Calculated properties

1. hexagonal ordered W0.25Mo0.75Se2 [#187], neutral Mo vacancy (site 1 of 2), supercell size: 36 atoms: r2SCAN+D3(BJ) average outward displacement of the defect's nearest neighbors 0.012 Å, maximum displacement of a host atom from its unrelaxed position 0.030 Å
2. monoclinic SiO2 (silicon dioxide) [#4], (100) surface, d_slab = 4.3 Å: non-SCC DFTB (tight binding) surface formation energy 0.71 J m-2 [measured: SiO2 (phase not stated): mean surface energy = 0.307 J/m² (silica)]
3. monoclinic germanium arsenide, two-dimensional crystal, layer count 2: rev-vdW-DF2 electron affinity χ 4.28 eV
4. rhombohedral BiSbSe2Te [#160], two-dimensional crystal, layer count 3: PET-OMat-S+D3(BJ) (machine-learned potential) energy of cleavage 0.38 J m-2
5. rhombohedral RuCuAl4 [#166], Zn-on-Cu substitution, doped with 25% zinc: revPBE density of states N(E) averaged over approximately E_F ± 0.4 eV 0.402 states/eV per atom
6. marcasite-type OsP2 [Pnnm], (010) surface, 17.7 Å film: HSE06 electron affinity χ 4.72 eV
7. BiSbSeTe2 [Cm], (010) surface, 6.4 Å film: TPSS (remark: doubtful: it includes the strain energy of another functional's geometry) surface formation energy 0.38 J m-2
8. minrecordite (CaZnC2O6), Al-on-C substitution, 1 of 8 replaced: PW91 (remark: doubtful: it includes the strain energy of another functional's geometry) substitutional energy -0.08 eV
9. α-silver gallium oxide (11-20) surface [#166], d_slab = 7.5 Å: PBEsol electron affinity χ 4.52 eV
10. rutile vanadium dioxide, Cr-on-vanadium substitution, doped with 12.5% chromium: PBEsol density of states N(E) averaged over approximately E_F ± 0.4 eV 0.517 states/eV per atom, electron spin polarization in an energy window around E_F 78.00 %, cell spin magnetic moment 9.011 μB, max. atomic spin moment m_s 2.502 μB
11. tetradymite-type Sb2SeTe2 [R-3m], sheet, 1 layer: PBE+D3(BJ) computed electronic band gap 0.66 eV [measured: bulk Sb2SeTe2 (R-3m): band gap = 0.34 eV (296 K, optical transmission)]
12. WZ indium(III) phosphide, neutral In vacancy, In-rich case, periodic cell with 36 atoms: PBE (remark: doubtful) energy of formation 4.11 eV
13. tetragonal ordered Hf0.5Ti0.5O2 (100) surface [#119], d_slab = 5.8 Å: PBEsol electron affinity χ 4.06 eV
14. pyrite-type ruthenium disulphide (001) surface, d_slab = 8.4 Å: PBEsol surface formation energy 1.41 J m-2
15. CoNi2Si6 [P-3m1], (11-20) surface, 3.8 Å film: LDA WF 4.76 eV
16. cubic HfSc3N4 [#221], O-on-N substitution (next to 2 Hf and 4 Sc), 1 of 16 replaced: LDA (remark: doubtful: it includes the strain energy of another functional's geometry) substitutional energy -2.27 eV